First-principles data

PbGaIO₆ (P312), (11-20) surface plane, 5.2 Å film / r2SCAN+rVV10 / ionization potential: 6.72 eV
AlGa₂Sb₃ (Cm), point defect Si_Al (site 2 of 2), 16.7% Si / DFT-PBEsol / theoretical gap between filled and empty levels: 0.000 eV
Pd₁₂Ti₃Y (P4/mmm), point defect v_Pd⁰ (site 2 of 5), 32-atom cell, from the pure elements / MACE-MPA-0 (machine-learned potential) / defect formation energy: 2.14 eV
TiAl3-type Pt₃V, point defect Ir_V, 1 in 8 / DFT-PBEsol / density of states within about 0.4 eV of the Fermi level: 0.924 states/eV per atom / spin polarisation near the Fermi level: 14.90 % / net spin moment of the cell: 3.288 μB / largest spin moment on one atom: 0.856 μB
GaCu₂RuSc₄ (R-3m), point defect Si_Ga, 1 in 4 / DFT-r2SCAN / density of states within about 0.4 eV of the Fermi level: 0.562 states/eV per atom
Au₃Sb₂ (Pbam), (010) surface plane, 16.8 Å film / DFT-HSE06 / theoretical band gap: 0.00 eV
ZrHfC (P3m1), (11-20) surface plane, 8.2 Å film / HISS / work function: 3.22 eV
Cu₂Pt (P-3m1), (10-10) surface plane, 6.9 Å film / DFT-r2SCAN / work function: 4.98 eV
HgSbTeI (Cm), (010) surface, 6.4 Å film / TASK / theoretical smallest direct gap: 1.385 eV
MoTe2 (P-6m2), Ta substituting for Mo (site 2 of 3), 1 in 12 / DFT-HSE06 / theoretical widest gap near the Fermi level: 0.934 eV / theoretical gap between filled and empty levels: 0.000 eV [lab value: undoped MoTe2 (2H hexagonal, P63/mmc): band gap 0.83 eV]
BeZnSe2 (Cm), neutral Se interstitial, 32-atom cell / r2SCAN+D4 / theoretical widest gap near the Fermi level: 2.510 eV / theoretical gap between filled and empty levels: 2.510 eV
NiKCs₂F₆ (Fm-3m), (110) surface plane, 6.3 Å film / WC / electron affinity: 4.18 eV
Zr3TaNb2N6 (P3m1) / mTASK / density of states within about 0.4 eV of the Fermi level: 0.292 states/eV per atom
Al₅Ag (P-3m1), point defect Ni_Al (site 1 of 3), 1 in 20 / TM (remark: doubtful: it includes the strain energy of another functional's geometry) / substitution energy: -0.76 eV
Al₂Hf₆N (Fm-3m), (111) surface plane, 20.1 Å film / PET-OMat-S (machine-learned potential) / surface energy: 1.62 J/m²
Pb3O4 (Pbam), (100) surface, 10.2 Å film / SevenNet-l3i5 (machine-learned potential) / surface energy: 0.23 J/m²
Li2BaSiTe4 (I-42m), (100) surface, 11.2 Å film / HSEsol / theoretical band gap: 1.94 eV
Fe4CoPd2Ni (I4/mmm) / HISS / theoretical band gap: 0.00 eV
Bi₃TaLi₁₂O₁₆ (R3m) / MACE-MPA-0 (machine-learned potential) / bulk modulus: 84 GPa
Sn₆AuCo (R-3) / DFT-PBEsol / density of states within about 0.2 eV of the Fermi level: 0.538 states/eV per atom
Co₂TiSe₃ (P2₁/m), point defect v_Ti⁰, 24-atom cell, from the pure elements / r2SCAN+rVV10 / defect formation energy: 3.75 eV
Pt₂La₃Si₄ (C2/m), (110) surface plane, 7.8 Å film / DFT-HSE06 (remark: doubtful: it includes the strain energy of another functional's geometry) / surface energy: 1.28 J/m²
In₃PdTi₂Zr₁₀ (Pmm2), close pair / HSEsol / density of states within about 0.4 eV of the Fermi level: 0.847 states/eV per atom
1T-VS₂ (P-3m1), point defect C_S, 1 in 18 / DFT (LDA) / density of states within about 0.4 eV of the Fermi level: 0.651 states/eV per atom / net spin moment of the cell: 0.000 μB / largest spin moment on one atom: 0.000 μB
PtSeTe (P3m1), (11-20) surface plane, 5.9 Å film / DFT (LDA) (remark: doubtful: it includes the strain energy of another functional's geometry) / surface energy: 1.06 J/m²
Fe6CoGe (P4/mmm), neutral Fe vacancy (site 1 of 3), 32-atom cell, from the pure elements / MACE-MPA-0 (machine-learned potential) / defect formation energy: 1.33 eV
AgScCs₂F₆ (Fm-3m), (110) surface plane, 12.6 Å film / DFT-r2SCAN / theoretical smallest direct gap: 3.371 eV
La2AsBi (R-3m) / DFT-HSE06 / density of states within about 0.2 eV of the Fermi level: 0.084 states/eV per atom
PbLi₂Na₂Sb₂, (10-11) thin film, about 8 Å thick (on the ordered crystal's own axes), with Cu for the outermost Li / HSEsol / electron affinity: 3.49 eV
ReOF2, Bi substituting for Re in a sheet, 1 in 8 / DFT-HSE06 (remark: doubtful) / theoretical widest gap near the Fermi level: 0.887 eV
Al₂GaP₂Sb (Cm), (010) surface plane, 4.0 Å film / HSE12s+SOC / theoretical smallest direct gap: 2.552 eV
Sn₃Zr₅Si (P6₃/mcm), point defect Sb_Sn, 1 in 12 / DFT (LDA) / density of states within about 0.4 eV of the Fermi level: 0.571 states/eV per atom